At the PBE0 level, neutral V_{N} (next to 1 Ga, 1 Sc and 2 Y) in YSc2GaN4 in Pm, no. 6 (supercell size: 32 atoms) shows a calculated max. energy gap near E_F of 1.343 eV, a calculated electronic gap between occupied and empty levels of 1.306 eV, a net μ_spin per cell of 1 Bohr magnetons and a highest spin moment of any atom of 0.070 Bohr magnetons.
At the HSE level, H2MnPCO6 in C2/m, no. 12 shows a calculated max. energy gap near E_F of 4.379 eV, a calculated electronic gap between occupied and empty levels of 4.379 eV and a highest spin moment of any atom of 4.471 Bohr magnetons.
At the HSE level, a neutral He interstitial in LiSrCuF6 in P312 (27-atom cell) shows a calculated max. energy gap near E_F of 4.905 eV, a calculated electronic gap between occupied and empty levels of 4.185 eV, a net μ_spin per cell of 6 Bohr magnetons and a highest spin moment of any atom of 1.315 Bohr magnetons.
According to r²SCAN, neutral V_{O} (site 1 of 3) in YCrO4F in C2/m, no. 12 (supercell size: 28 atoms) (remark: doubtful) has a calculated max. energy gap near E_F of 1.234 eV.
According to GGA-PBEsol, Sn substituting for Al in InAlS2 in Ima2 (1 in 8) has a calculated max. energy gap near E_F of 0.539 eV and a calculated electronic gap between occupied and empty levels of 0.000 eV.
Experiment gives undoped LiNbO3 (R3c) a band gap of 3.97 eV (optical absorption edge). At the DSH level, Ni_{Li} in ilmenite LiNbO3 (1/8 substitution) shows a calculated max. energy gap near E_F of 5.641 eV, a calculated electronic gap between occupied and empty levels of 0.000 eV, a net μ_spin per cell of 1 Bohr magnetons and a highest spin moment of any atom of 1.834 Bohr magnetons.
At the HSE level, Se substituting for N (site 5 of 5) in In4AlN5 in R3m (1 in 15) shows a calculated max. energy gap near E_F of 0.588 eV and a calculated electronic gap between occupied and empty levels of 0.000 eV.
Experiment gives CuNbO3 (C2/m) a band gap of 2.0 eV (approximate value). At the evGW@r2SCAN level, CuNbO3 in P-1, no. 2 shows a calculated max. energy gap near E_F of 2.386 eV and a calculated electronic gap between occupied and empty levels of 2.386 eV.